Computed values

At the GGA-PBE level, Li8VO6 (R-3, no. 148) (+1% (0001) biaxial strain) shows a unit-cell edge length a of 5.421 angstrom, a unit cell dimension c of 14.88 angstrom, a density of 2.664 g/cm3, a nearest-neighbor distance averaged over all atoms of 1.939 angstrom, a min. Li–1NN distance of 1.903 angstrom and a maximum first-shell bond length around lithium of 2.501 angstrom.
At the PBE+U level, CuCrSbO4 (Imma, no. 74) shows a unit-cell edge length a of 6.090 angstrom, a b lattice parameter of 6.517 angstrom and a unit cell dimension c of 8.839 angstrom.
At the PBE+D3(BJ) level, Bi4Sb2Te9 (C2/m, no. 12) shows a unit-cell edge length a of 20.29 angstrom, a b lattice parameter of 4.347 angstrom, a unit cell dimension c of 14.21 angstrom, a density of 7.486 g/cm3, a nearest-neighbor distance averaged over all atoms of 3.065 angstrom and an angle between the a and c axes of the conventional cell of 127.9 °.
According to GGA-PBE, PbSbAsO6 (P312, no. 149) (+1% (0001) biaxial strain) has a unit-cell edge length a of 5.238 angstrom, a unit cell dimension c of 5.455 angstrom, a density of 6.404 g/cm3, a nearest-neighbor distance averaged over all atoms of 1.985 angstrom, a min. Pb–1NN distance of 2.596 angstrom and a maximum first-shell bond length around lead of 2.596 angstrom.
According to GGA-PBE, InGaAlN3 (Cm, no. 8) has a unit-cell edge length a of 10.94 angstrom, a b lattice parameter of 3.279 angstrom, a unit cell dimension c of 4.669 angstrom, a density of 5.557 g/cm3, a nearest-neighbor distance averaged over all atoms of 1.957 angstrom and an angle between the a and c axes of the conventional cell of 115.2 °.
According to PBE+D3(BJ), SnPt2Se6 (P-3m1) (+3% uniaxial strain along [0001]) has a unit-cell edge length a of 3.779 angstrom, a unit cell dimension c of 16.08 angstrom, a density of 8.206 g/cm3, a nearest-neighbor distance averaged over all atoms of 2.592 angstrom, a min. Pt–1NN distance of 2.524 angstrom and a maximum first-shell bond length around platinum of 2.534 angstrom.
At the r2SCAN+D3(BJ) level, vulcanite copper monotelluride (Pmmn, no. 59) shows a unit-cell edge length a of 3.194 angstrom, a b lattice parameter of 3.977 angstrom, a unit cell dimension c of 7.040 angstrom, a density of 7.099 g/cm3, a nearest-neighbor distance averaged over all atoms of 2.584 angstrom and a smallest separation between any copper atom and another atom of 2.584 angstrom. When it is measured, a = 3.1, b = 4.02, c = 6.86 Å (diffraction, on the paper's own axes) and the density is 7.1 g/cm³ (vulcanite, calculated from X-ray cell).
At the r²SCAN level, ordered PbS0.5Se0.5 (P4/nmm, no. 129) (under uniaxial strain of -2.4% in the [001] direction) shows a unit-cell edge length a of 4.308 angstrom, a unit cell dimension c of 11.89 angstrom, a density of 7.911 g/cm3, a nearest-neighbor distance averaged over all atoms of 2.936 angstrom, a min. Pb–1NN distance of 2.899 angstrom and a maximum first-shell bond length around lead of 3.046 angstrom.
According to DFT-LDA, indium sulfide (I4_1/amd, no. 141) (-1% (001) biaxial strain) has a unit-cell edge length a of 7.491 angstrom, a unit cell dimension c of 32.64 angstrom, a density of 4.726 g/cm3, a nearest-neighbor distance averaged over all atoms of 2.491 angstrom, a min. In–1NN distance of 2.451 angstrom and a maximum first-shell bond length around indium of 2.651 angstrom. When unstrained In2S3 (I41/amd) is measured, a = 7.621, c = 32.34 Å (298 K, high-resolution powder XRD) and the density is 4.63 g/cm³.
According to GGA-PBE, CdS (P63/mmc) (+2% biaxial strain in the (11-20) plane) has a unit-cell edge length a of 3.917 angstrom, a unit cell dimension c of 6.602 angstrom, a density of 5.585 g/cm3, a nearest-neighbor distance averaged over all atoms of 2.757 angstrom, a min. Cd–1NN distance of 2.757 angstrom and a maximum first-shell bond length around cadmium of 2.830 angstrom. As measured, unstrained CdS (phase not stated) has a density of 4.82 g/cm³ (single crystal, hexagonal, class 6mm).
According to GGA-PBE, double perovskite Ba2FeMoO6 (Fm-3m) has a unit-cell edge length a of 8.131 angstrom, a density of 6.455 g/cm3, a nearest-neighbor distance averaged over all atoms of 2.158 angstrom, a min. O–1NN distance of 1.960 angstrom and a maximum first-shell bond length around oxygen of 2.106 angstrom. Measurements on it find a = 8.069 Å (synchrotron diffraction).
At the GGA-PBEsol level, TiTaRu2 (P4/mmm, no. 123) (under uniaxial strain of -1% in the [001] direction) shows a unit-cell edge length a of 3.087 angstrom, a unit cell dimension c of 6.192 angstrom, a density of 12.12 g/cm3, a nearest-neighbor distance averaged over all atoms of 2.662 angstrom, a min. Ti–1NN distance of 2.647 angstrom and a maximum first-shell bond length around titanium of 2.647 angstrom.
According to PBE+D3(BJ), ordered In0.25Ga0.75Te (P3m1, no. 156) has a unit-cell edge length a of 4.129 angstrom, a unit cell dimension c of 16.91 angstrom, a density of 5.548 g/cm3, a nearest-neighbor distance averaged over all atoms of 2.628 angstrom, a min. In–1NN distance of 2.615 angstrom and a maximum first-shell bond length around indium of 2.819 angstrom.
According to GGA-PBE, barium hafnium sulfide (P6_3/mmc, no. 194) has a unit-cell edge length a of 6.912 angstrom, a unit cell dimension c of 6.201 angstrom, a density of 5.334 g/cm3 and a nearest-neighbor distance averaged over all atoms of 2.728 angstrom.
According to GGA-PBE, ZnPtSe2 (P-3m1, no. 164) has a unit-cell edge length a of 4.143 angstrom, a unit cell dimension c of 5.310 angstrom, a density of 8.803 g/cm3 and a nearest-neighbor distance averaged over all atoms of 2.664 angstrom.
According to GGA-PBE, GeSi2 (C2/m, no. 12) (under uniaxial strain of +1.5% in the [100] direction) has a unit-cell edge length a of 14.83 angstrom, a b lattice parameter of 3.914 angstrom, a unit cell dimension c of 9.337 angstrom, a density of 3.285 g/cm3, a nearest-neighbor distance averaged over all atoms of 2.392 angstrom and a min. Si–1NN distance of 2.357 angstrom.
According to GGA-PBE, ordered GeS0.5Te0.5 (Pm, no. 6) (+1.6% (100) biaxial strain) has a unit-cell edge length a of 4.338 angstrom, a b lattice parameter of 4.068 angstrom, a unit cell dimension c of 6.116 angstrom, a density of 4.722 g/cm3, a nearest-neighbor distance averaged over all atoms of 2.562 angstrom and a min. Te–1NN distance of 2.849 angstrom.
At the r²SCAN level, Zr2V3W4Mo (Cmm2, no. 35) (under uniaxial strain of +2% in the [010] direction) shows a unit-cell edge length a of 3.131 angstrom, a b lattice parameter of 4.692 angstrom, a unit cell dimension c of 22.05 angstrom, a density of 11.96 g/cm3, a nearest-neighbor distance averaged over all atoms of 2.613 angstrom and a min. V–1NN distance of 2.526 angstrom.
At the GGA-PBEsol level, SrFeCO2 (P4/mmm, no. 123) (under uniaxial strain of -4.5% in the [001] direction) shows a unit-cell edge length a of 4.020 angstrom, a unit cell dimension c of 3.454 angstrom, a density of 5.578 g/cm3, a nearest-neighbor distance averaged over all atoms of 2.025 angstrom, a min. O–1NN distance of 2.010 angstrom and a maximum first-shell bond length around oxygen of 2.010 angstrom.
According to GGA-PBE, In4Ga3PAs6 (R3m, no. 160) (under uniaxial strain of -1% in the [0001] direction) has a unit-cell edge length a of 4.231 angstrom, a unit cell dimension c of 71.81 angstrom, a density of 5.140 g/cm3, a nearest-neighbor distance averaged over all atoms of 2.540 angstrom, a min. In–1NN distance of 2.564 angstrom and a maximum first-shell bond length around indium of 2.662 angstrom.
According to GGA-PBE, Mg2SnPCl3 (P4/mmm, no. 123) has a unit-cell edge length a of 5.440 angstrom, a unit cell dimension c of 5.636 angstrom, a density of 3.033 g/cm3 and a nearest-neighbor distance averaged over all atoms of 2.720 angstrom.
According to GGA-PBEsol, AgCu7O4 (P2/m, no. 10) (+0.75% (010) biaxial strain) has a unit-cell edge length a of 4.326 angstrom, a b lattice parameter of 5.655 angstrom, a unit cell dimension c of 6.536 angstrom, a density of 6.489 g/cm3, a nearest-neighbor distance averaged over all atoms of 1.859 angstrom and a min. Cu–1NN distance of 1.827 angstrom.
According to PBE+D3(BJ), WMoS3Se (P3m1) has a unit-cell edge length a of 3.182 angstrom, a unit cell dimension c of 12.25 angstrom, a density of 7.035 g/cm3 and a nearest-neighbor distance averaged over all atoms of 2.426 angstrom.
At the GGA-PBE level, PdNiGe2 (P2_1/m, no. 11) (+3% (010) biaxial strain) shows a unit-cell edge length a of 5.779 angstrom, a b lattice parameter of 3.388 angstrom, a unit cell dimension c of 6.286 angstrom, a density of 8.374 g/cm3, a nearest-neighbor distance averaged over all atoms of 2.436 angstrom and a min. Pd–1NN distance of 2.544 angstrom.
At the GGA-PBE level, ordered Mg0.625Zn0.375O (R3m, no. 160) (-1% (0001) biaxial strain) shows a unit-cell edge length a of 2.982 angstrom, a unit cell dimension c of 60.56 angstrom, a density of 4.760 g/cm3, a nearest-neighbor distance averaged over all atoms of 2.127 angstrom, a min. O–1NN distance of 2.096 angstrom and a maximum first-shell bond length around oxygen of 2.189 angstrom.
At the PBE+D3(BJ) level, HfZrSnS6 (P3m1, no. 156) (+2% (0001) biaxial strain) shows a unit-cell edge length a of 3.706 angstrom, a unit cell dimension c of 17.07 angstrom, a density of 4.751 g/cm3, a nearest-neighbor distance averaged over all atoms of 2.574 angstrom, a min. Zr–1NN distance of 2.569 angstrom and a maximum first-shell bond length around zirconium of 2.571 angstrom.
According to GGA-PBE, Ge2CO6 (C222, no. 21) (at 2.5 gigapascals) has a unit-cell edge length a of 5.005 angstrom, a b lattice parameter of 8.547 angstrom, a unit cell dimension c of 5.523 angstrom, a density of 3.561 g/cm3, a nearest-neighbor distance averaged over all atoms of 1.546 angstrom and a min. C–1NN distance of 1.386 angstrom.
At the r²SCAN level, CoNiSi4 (R-3m, no. 166) (+2% (0001) biaxial strain) shows a unit-cell edge length a of 3.843 angstrom, a unit cell dimension c of 18.29 angstrom, a density of 4.899 g/cm3, a nearest-neighbor distance averaged over all atoms of 2.302 angstrom, a min. Ni–1NN distance of 2.342 angstrom and a maximum first-shell bond length around nickel of 2.351 angstrom.
At the PBE+D3(BJ) level, SbGaSe2Te (Pm) (+3% uniaxial strain along [100]) shows a unit-cell edge length a of 7.116 angstrom, a b lattice parameter of 3.894 angstrom, a unit cell dimension c of 9.570 angstrom, a density of 6.162 g/cm3, a nearest-neighbor distance averaged over all atoms of 2.722 angstrom and a min. Ga–1NN distance of 2.551 angstrom.
According to r²SCAN, CrFeCo2N4 (Cm, no. 8) (-1.5% (001) biaxial strain) has a unit-cell edge length a of 9.778 angstrom, a b lattice parameter of 2.957 angstrom, a unit cell dimension c of 5.297 angstrom, a density of 6.188 g/cm3, a nearest-neighbor distance averaged over all atoms of 1.796 angstrom and a min. N–1NN distance of 1.754 angstrom.
According to GGA-PBEsol, Na2TaNbO6 (R3, no. 146) has a unit-cell edge length a of 5.492 angstrom, a unit cell dimension c of 13.65 angstrom, a density of 5.808 g/cm3, a nearest-neighbor distance averaged over all atoms of 2.020 angstrom and a min. Ta–1NN distance of 1.926 angstrom.
At the GGA-PBEsol level, Sn5Si7 (Cm, no. 8) shows a unit-cell edge length a of 21.62 angstrom, a b lattice parameter of 4.137 angstrom, a unit cell dimension c of 7.241 angstrom, a density of 4.293 g/cm3, a nearest-neighbor distance averaged over all atoms of 2.463 angstrom and an angle between the a and c axes of the conventional cell of 109.3 °.